compound  symmetry  system  functional  remark  result  experiment
Rb2CO3 (dirubidium carbonate)  P2_1/c, #14  -  BLYP  it relaxed far from the starting structure  average volume per atom 20.3 Å3/atom  volume = 17.98 Å³/atom (diffraction)
Mn5Si3-type Y5Si3  -  at the r2SCAN geometry  RPA  -  formation energy -0.80 eV atom⁻¹  -
ZrSnS3  Pnma, #62  -  HSE06, corrected for spin-orbit coupling  -  calculated minimum direct band gap 1.72 eV  band gap = 1.16 eV (powder, optical measurement)
terbium iron garnet (TbIG)  -  -  PET-OMat, Reuss's bound at 300 K, on a structure that the potential relaxed and DFT didn't  -  bulk modulus B 141 GPa  -
cubic praseodymium dihydride  -  -  revPBE+D3  -  average volume per atom 13.8 Å3/atom  volume = 13.80 Å³/atom (diffraction)
scheelite-type lithium gadolinium tetrafluoride  -  -  AM05  -  average volume per atom 12.5 Å3/atom  -
C14 Laves phase TaFe2  -  -  optB88-vdW  -  total magnetic moment per atom 0.15 Bohr magnetons per atom  -
α-trimagnesium diantimonide  -  -  B3LYP  -  calculated Eg 1.01 eV  band gap = 0.8 eV
NiSO4·H2O  C2/c, #15  -  rev-vdW-DF2  -  stiffness matrix element C33 99.1 GPa; stiffness matrix element C44 37.6 GPa; stiffness matrix element C66 23.9 GPa  -
Fe2P-type dipalladium silicide  -  -  rev-vdW-DF2  -  total magnetic moment per atom 0.00 Bohr magnetons per atom  -
tetragonal BaTiO3  P4mm  -  DFT (r2SCAN)  -  energy required to separate the solid into free neutral atoms 6.44 eV atom⁻¹  -
Cr3B4  Immm, #71  -  revTPSS  -  total magnetic moment per atom 0.00 Bohr magnetons per atom  -
layered caesium antimony iodide  -  -  rVV10  -  average volume per atom 45.9 Å3/atom  volume = 45.73 Å³/atom (diffraction)
LiEuPSe4  Ama2, #40  -  BEEF-vdW  -  formation energy -0.91 eV atom⁻¹  -
antiferroelectric potassium cyanide  -  -  r2SCAN+D3  -  a-axis length 4.152 Å; length of lattice vector b 6.023 Å; lattice parameter c 5.289 Å  a = 4.187 Å (45 K, time-of-flight neutron powder diffraction, on the paper's own axes)
NiTa2O6 (nickel tantalate)  P4_2/mnm, #136  -  BLYP  -  a-axis length 4.826 Å; lattice parameter c 9.211 Å  a = 4.716, c = 9.116 Å (50 K, neutron powder diffraction)
Cr2N (chromium heminitride)  P-31m, #162  -  revTPSS  -  a-axis length 4.747 Å; lattice parameter c 4.479 Å  a = 4.752, c = 4.429 Å
TiCl4  P21/c  -  hybrid DFT (HSE06)  it relaxed far from the starting structure  calculated minimum direct band gap 5.00 eV  -
NaCl-type strontium monotelluride  -  -  optB88-vdW  -  formation energy -1.86 eV atom⁻¹  -
full-Heusler Co2TiGa  -  -  vdW-DF2  -  formation energy -0.40 eV atom⁻¹  formation enthalpy = -217 kJ/mol, or -0.562 eV per atom (give or take 0.027, at 298 K, by direct synthesis calorimetry)
rock-salt rubidium iodide  Fm-3m, #225  -  optB88-vdW  -  stiffness matrix element C33 32.9 GPa; stiffness matrix element C44 2.6 GPa; stiffness matrix element C66 2.6 GPa  C44 = 2.81 GPa (single crystal, 240 K)
Heusler Ni2ZrAl  -  -  optB88-vdW  -  μ_spin(Ni) 0.00 μ_B  -
YNiAl  P-62m, #189  -  rVV10  -  a-axis length 6.977 Å; lattice parameter c 3.936 Å  a = 7.045, c = 3.845 Å (hexagonal ZrNiAl type, 300 K, powder XRD)
Ti5Ge3  P63/mcm  -  MS2  -  formation energy -0.78 eV atom⁻¹  formation enthalpy = -558 kJ/mol, or -0.723 eV per atom (give or take 0.052, by the third law with an estimated entropy, at 298 K, by Knudsen effusion mass spectrometry)
8H hexagonal perovskite LiBa4Ta3O12  -  -  PBE+D3  -  calculated Eg 3.23 eV  -
Hg3Se2Br2  C2/m  -  hybrid DFT (HSE06)  -  calculated minimum direct band gap 2.70 eV  band gap = 2.22 eV (direct)
K2CuGa3Se6  C2/c  -  rev-vdW-DF2  -  average volume per atom 26.4 Å3/atom  volume = 26.18 Å³/atom (293 K, diffraction)
chalcopyrite manganese germanium diarsenide  -  -  hybrid DFT (HSE06)  -  calculated minimum direct band gap 1.82 eV  -
Bi2CdS4  C2/m, #12  -  DFT-PBE  -  average volume per atom 25.7 Å3/atom  -
Ba2NiWO6 (barium nickel tungstate)  Fm-3m, #225  -  HSE06+D3  -  calculated minimum direct band gap 4.69 eV  band gap = 3.2 eV (powder, UV-visible diffuse reflectance)
CdP4  P21/c  on the r2SCAN structure  hybrid DFT (HSE06)  -  calculated minimum direct band gap 1.21 eV  band gap = 1.0 eV (monoclinic)
Sn2P2S6 (tin hexathiohypodiphosphate)  Pc, #7  -  B3LYP  it relaxed far from the starting structure  formation energy -0.39 eV atom⁻¹  -